DFT results

At the GGA-PBEsol level, Cu2Sb-type MnAlGe shows a cell parameter a of 3.847 Å, a lattice parameter c of 5.833 Å, a mass density of 5.944 g/cm^3, an average nearest-neighbour interatomic distance of 2.507 Å and a smallest interatomic separation of 2.503 Å. When MnAlGe (P4/nmm) is measured, a = 3.914 Å and the density is 5.65 g/cm³ (tetragonal).